Computed values

monoclinic Rb4ZnCdPbSn [Cm, no. 8] / DFT-HSE06 / V/N: 42.4 A^3/atom
wurtzite gallium(III) arsenide [P6_3mc, no. 186], strained +3.6% in shear between [0001] and [1-100] / TPSSh / theoretical energy gap: 1.11 eV; vs measured: unstrained GaAs (phase not stated): band gap 1.42 eV (298 K, direct, intrinsic)
hexagonal CaLa2Zn6 [P6/mmm, no. 191], -1.5% strain applied along the [0001] axis / DFT-r2SCAN / unit-cell edge length a: 7.867 Å / c-axis lattice parameter: 3.742 Å / volumetric mass density: 5.880 g/cc / average nearest-neighbour interatomic distance: 2.795 Å / smallest first-neighbour distance of calcium: 3.188 Å / longest Ca bond length in the first coordination shell: 3.188 Å
hexagonal LuIn2 [P6/mmm, no. 191] / DFT (LDA) / electronic density of states near the Fermi level (within about 0.2 eV): 0.410 states/eV per atom / average v_F: 6.146 10⁵ m/s
cubic Pb3GeO [Pm-3m, no. 221] / DFT-PBEsol (remark: doubtful) / electronic density of states near the Fermi level (within about 0.2 eV): 0.217 states/eV per atom
cubic CsSnCl3 [Pm-3m] / DFT (LDA) / V/N: 32.3 A^3/atom; vs measured: volume 33.35 Å³/atom (diffraction)
monoclinic CaPbAl2O5 [Cm, no. 8] / DFT-HSE06 / theoretical energy gap: 3.14 eV
trigonal HfVSe2Te2 [P-3m1, no. 164] / PBEsol+SOC / largest atomic spin magnetic moment: 1.408 Bohr magnetons / maximum absolute local orbital moment: 0.032 Bohr magnetons
CoPd4Ni2Cu [P4mm] / PBEsol+DMFT / max. long-lived d moment (PM state): 1.848 Bohr magnetons / largest instantaneous d-shell magnetic moment: 1.979 Bohr magnetons
Ba2ScSe4 [I4/mmm] / SevenNet-l3i5 (machine-learned potential) / lowest ω_opt(Γ) (< 0 if imaginary): 26.44 cm⁻¹
orthorhombic RuNiCu5Al [Pmm2, no. 25], at 4 GPa / DFT-PBEsol / V/N: 11.6 A^3/atom
Ta6O [C2/m], at 6 GPa / DFT-r2SCAN / unit-cell edge length a: 9.327 Å / b lattice parameter: 11.18 Å / c-axis lattice parameter: 5.071 Å / volumetric mass density: 16.39 g/cc / average nearest-neighbour interatomic distance: 2.260 Å / smallest first-neighbour distance of oxygen: 2.174 Å
RbPbP [P63mc] / evGW0@PBEsol / theoretical energy gap: 0.67 eV
MnCoGe [P63/mmc] / RPA@PBEsol (remark: doubtful: it includes the strain energy of another functional's geometry) / formation energy per atom: -0.16 eV/atom
cubic TaIr2 [Fd-3m, no. 227], at the lattice parameters of TaCo2 / DFT-PBEsol / electronic density of states near the Fermi level (within about 0.2 eV): 0.779 states/eV per atom / Hill shear modulus: 334.0 GPa / Young's modulus E in the Hill approximation: 890.1 GPa / elastic constant C11: 1219 GPa / elastic constant C12: 720.0 GPa / elastic constant C44: 405.8 GPa
TiP2O6F2 [P-3] / r2SCAN+D3(BJ) / formation energy per atom: -2.85 eV/atom
tetragonal Ca3PbSe4 [P4/mmm, no. 123] / MACE-MPA-0 (machine-learned potential) / elastic constant C44: 22.04 GPa / Voigt-Reuss-Hill Poisson ratio ν_VRH: 0.251 / v_L (polycrystal): 4.224 km s⁻¹ / transverse acoustic velocity v_T in polycrystalline form: 2.435 km s⁻¹ / elastic Debye temperature θ_D: 266.2 K
Nb4CrFe3 [P4/mmm] / PET-OMat-S (machine-learned potential) / elastic constant C44: 49.80 GPa / Voigt-Reuss-Hill Poisson ratio ν_VRH: 0.367 / v_L (polycrystal): 5.590 km s⁻¹ / transverse acoustic velocity v_T in polycrystalline form: 2.562 km s⁻¹ / elastic Debye temperature θ_D: 351.7 K
monoclinic BaPbTiSe4 [P2_1/m, no. 11] / DFT (LDA) / theoretical min. direct gap: 1.698 eV
monoclinic Mg2Cu3ZnS6 [P2/m, no. 10] / DFT-PBEsol / electronic density of states near the Fermi level (within about 0.4 eV): 0.351 states/eV per atom
orthorhombic Pt3GeS4 [Pmm2, no. 25], at the lattice parameters of Ni3GeS4 / r2SCAN+rVV10 / electronic density of states near the Fermi level (within about 0.2 eV): 0.417 states/eV per atom
monoclinic CaIn2I4 [C2/m, no. 12] / PET-MAD-S 1.6 (machine-learned potential) / formation energy per atom: -1.22 eV/atom
Mn3NP [Cmcm], no spin / DFT-r2SCAN / electronic density of states near the Fermi level (within about 0.4 eV): 1.249 states/eV per atom / energy referenced to the solution from a ferromagnetic initial guess: 635.9 meV per Mn atom
Ti3V2Hf3 [Immm], at 12 GPa / WC / electronic density of states near the Fermi level (within about 0.2 eV): 1.645 states/eV per atom